Calculated properties

compound & symmetry & system & theory & remark & result & measured \\
\hline
tetragonal SnZnHg2S4 & P-42m & - & r²SCAN & doubtful: the cell and its end members may not have kept one structure & alloy formation enthalpy from the P-43m parent compounds SnHg3S4 and SnZn3S4 -6.003 meV atom⁻¹ & - \\
orthorhombic MnTe2 & Cmcm & neutral tellurium self-interstitial (Te_i), simulation box of 24 atoms & rVV10 & - & electronic density of states near the Fermi level (within about 0.4 eV) 0.475 states/eV per atom; spin polarization P close to the Fermi level 2.99 %; total spin magnetic moment of the cell 2.224 Bohr magnetons; max. atomic spin moment ms 3.341 Bohr magnetons & - \\
monoclinic Pb2HgS3 & C2/m & (100) surface plane, thickness t = 6.0 Å & r²SCAN & - & E_surf 0.54 J m-2 & - \\
tetragonal HfO2 & - & (101) surface plane, thickness t = 14.6 Å & r²SCAN+D3(BJ)-ATM & - & E_surf 1.49 J m-2 & - \\
orthorhombic Nb3AsP2 & Fdd2 & (010) surface plane, thickness t = 7.1 Å & GGA-PBEsol & - & E_surf 2.25 J m-2 & - \\
Ti3W & Cmcm & (001) surface, 4.4 Å film & HSE & doubtful: it includes the strain energy of another functional's geometry & E_surf 2.05 J m-2 & - \\
tetragonal Sr2Rh3CuGa4 & P-4m2 & neutral hydrogen interstitial (H_i), simulation box of 30 atoms & r²SCAN & - & greatest distance moved by any host atom 0.103 angstrom & - \\
tetragonal ordered Ta0.625Nb0.375C & P4/mmm & substitutional hafnium impurity at the tantalum site (Hf_Ta) (site 2 of 2), 1 out of 10 & GGA-PBEsol & - & electronic density of states near the Fermi level (within about 0.4 eV) 0.324 states/eV per atom & - \\
monoclinic Ga5Al2Sb7 & Cm & substitutional cadmium impurity at the gallium site (Cd_Ga) (site 2 of 5), 1 out of 15 & r²SCAN+D3(BJ)-ATM+SOC & - & calculated energy gap between occupied and unoccupied states 0.000 eV & - \\
MgYRh & Pnma & Zn substituting for Mg, 1 in 8 & GGA-PBEsol & - & electronic density of states near the Fermi level (within about 0.4 eV) 0.508 states/eV per atom & - \\
monoclinic Cr3WB4 & Pc & - & SevenNet-0 (machine-learned potential) & - & bulk modulus B0 302 GPa & - \\
orthorhombic Fe3PtNi2 & Pmma & (100) surface plane, thickness t = 7.3 Å & BEEF-vdW & - & calculated band-gap energy 0.00 eV & - \\
cubic PtCu3 & Pm-3m & substitutional hafnium impurity at the copper site (Hf_Cu), 1 out of 24 & r²SCAN & - & unit-cell edge length a 3.711 angstrom; average of the 12 shortest interatomic distances from the doping site 2.688 angstrom; relative change in mean atomic volume 2.273 % & - \\
hexagonal ScAuGa & P-6m2 & substitutional cadmium impurity at the gallium site (Cd_Ga), 1 out of 12 & GGA-PBEsol & doubtful & ΔE_sub 1.00 eV & - \\
orthorhombic AgAlO2 & - & substitutional hydrogen impurity at the oxygen site (H_O) (2-fold site), 1 out of 16 & r²SCAN & - & unit-cell edge length a 5.405 angstrom; lattice parameter b 6.985 angstrom; length of lattice vector c 5.418 angstrom; average of the 2 shortest interatomic distances from the doping site 1.814 angstrom; relative change in mean atomic volume 0.390 % & - \\
tetragonal Ba2Y2Bi2S & I4/mmm & (100) surface plane, thickness t = 10.3 Å & HSE & doubtful: it includes the strain energy of another functional's geometry & E_surf 0.55 J m-2 & - \\
FeCo2B & - & (010)-oriented slab, roughly 10 Å in thickness, outermost Co sites occupied by Ni & GGA-PBEsol & - & magnetic moment 0.98 μB per atom & - \\
orthorhombic Ba2Nb2O7 & Cmc2_1 & substitutional zirconium impurity at the niobium site (Zr_Nb) (6-fold site), 1 out of 8 & HSE & - & unit-cell edge length a 4.037 angstrom; lattice parameter b 5.927 angstrom; length of lattice vector c 14.10 angstrom; average of the 6 shortest interatomic distances from the doping site 2.099 angstrom; relative change in mean atomic volume 0.278 % & - \\
Al3BP2As2 & R3m & neutral As-on-P antisite (site 1 of 2), 32-atom cell & HSE & - & calculated largest gap near EF 1.442 eV; calculated energy gap between occupied and unoccupied states 1.442 eV & - \\
Au4Al & P213 & - & GGA-PBEsol & - & average volume per atom 16.6 Å³ per atom & volume 16.59 Å³/atom (diffraction) \\
monoclinic CoNi2Se4 & C2/m & (001) surface plane, thickness t = 10.6 Å & PET-MAD-S 1.6 (machine-learned potential) & - & E_surf 0.99 J m-2 & - \\
Mo2Sb3 & C2/m & - & r²SCAN & - & avg. distance from Mo to its 8 NNs 2.811 angstrom & - \\
In3Ga2As2Sb3 & R3m & - & r²SCAN & - & calculated band-gap energy 0.00 eV & - \\
orthorhombic CaF2 & Pnma & substitutional barium impurity at the calcium site (Ba_Ca), 1 out of 8 & r²SCAN & - & ΔE_sub 0.78 eV & - \\
trigonal Ta2MoCo9 & P-3m1 & neutral tantalum vacancy (V_Ta), relative to the pure elements, supercell of 36 atoms & HSE & doubtful: it includes the strain energy of another functional's geometry & defect formation enthalpy ΔHf 4.23 eV & - \\
tetragonal BiAlO3 & P4mm & substitutional germanium impurity at the bismuth site (Ge_Bi), 1 out of 8 & TASK & - & total spin magnetic moment of the cell 0.998 Bohr magnetons; max. atomic spin moment ms 0.460 Bohr magnetons & - \\
orthorhombic SrIrIn2Ga2 & Pmma & neutral iridium vacancy (V_Ir), relative to the pure elements, supercell of 24 atoms & GGA-PBEsol & - & defect formation enthalpy ΔHf 1.78 eV & - \\
Nb2Au3 & I4/mmm & - & SevenNet-0 (machine-learned potential) & - & c11 153.9 GPa; c12 179.1 GPa; c13 177.9 GPa; c33 217.1 GPa; c44 48.45 GPa & - \\
monoclinic Ca6SeTe5 & C2/m & - & r²SCAN & - & calculated band-gap energy 2.00 eV & - \\
tetragonal V5RhPt4 & P4/mmm & (110) surface plane, thickness t = 7.6 Å & r²SCAN & - & electronic density of states near the Fermi level (within about 0.2 eV) 1.229 states/eV per atom & - \\
EuTiO3Cl & - & (100)-oriented slab, roughly 9 Å in thickness, outermost O sites occupied by Se & GGA-PBEsol & - & magnetic moment 1.00 μB per atom & - \\
beta-Y2Si2O7 & C2/m & - & GW (G₀W₀@r²SCAN) & - & calculated largest gap near EF 7.010 eV; calculated energy gap between occupied and unoccupied states 7.010 eV & - \\